Computed values

[DFT (r2SCAN)] K16Na16GeO3(TeO3)15 (P3): volume = 18.1 Å³ per atom
[DFT (r2SCAN)] MnCo7Pd24 (Pm-3m): volume = 14.3 Å³ per atom
[DFT (r2SCAN)] Cd2Sn3O8 (C2/m): volume = 13.6 Å³ per atom
[hybrid DFT (HSE06)] NaCu3O2 (Ibam): volume = 13.1 Å³ per atom
[DFT (r2SCAN)] ordered In0.5Ga0.5Br2 (P2/c): volume = 35.6 Å³ per atom
[r2SCAN+D4] Bi4GeTe7 (P-3m1): volume = 33.9 Å³ per atom
[DFT (r2SCAN)] NdPt3Cu2 (P6/mmm): volume = 17.1 Å³ per atom
[r2SCAN+U] ordered Ca3Fe2Zr2Ge0.25Si0.75O12 (I-4): volume = 12.6 Å³ per atom
[DFT (r2SCAN)] GdCo3B2 (P6/mmm): volume = 10.9 Å³ per atom [experiment: volume 11.15 Å³/atom (diffraction)]
[r2SCANh] Cd7Be8SnO16 (I-4): volume = 10.4 Å³ per atom
[r2SCANh] skutterudite cobalt triphosphide: volume = 14.1 Å³ per atom [experiment: volume 14.33 Å³/atom (diffraction)]
[DFT (r2SCAN)] Sr2Pd6As (Immm), no spin: volume = 19.2 Å³ per atom
[DFT (r2SCAN)] GaZr6N4 (Cmcm): volume = 14.3 Å³ per atom
[r2SCAN+rVV10] KLi2PSe4 (I-42m): volume = 24.3 Å³ per atom
[r2SCAN+rVV10] BaCa2Cl6 (P-31m): volume = 31.0 Å³ per atom
[DFT (r2SCAN)] Y12Ni6Sb (Im-3): volume = 24.3 Å³ per atom
[DFT (r2SCAN)] Ga27As25N2 (P1): volume = 21.7 Å³ per atom
[HSE06+D3] USnO (P4/nmm): volume = 20.1 Å³ per atom
[r2SCANh] In24GaAl7P32 (P-43m): volume = 24.1 Å³ per atom
[DFT (r2SCAN)] K2Hg6Sn (P-3m1): volume = 29.0 Å³ per atom
[r2SCAN+rVV10] Cu8Hg3IrSi4Te8Se8 (C2): volume = 24.3 Å³ per atom
[DFT (r2SCAN)] PrIn2Bi (P4/mmm): volume = 28.1 Å³ per atom
[hybrid DFT (HSE06)] Na(O2)2 (P2/m): volume = 16.5 Å³ per atom
[r2SCAN+rVV10] Ag2ZnSiTe4 (I-4): volume = 29.3 Å³ per atom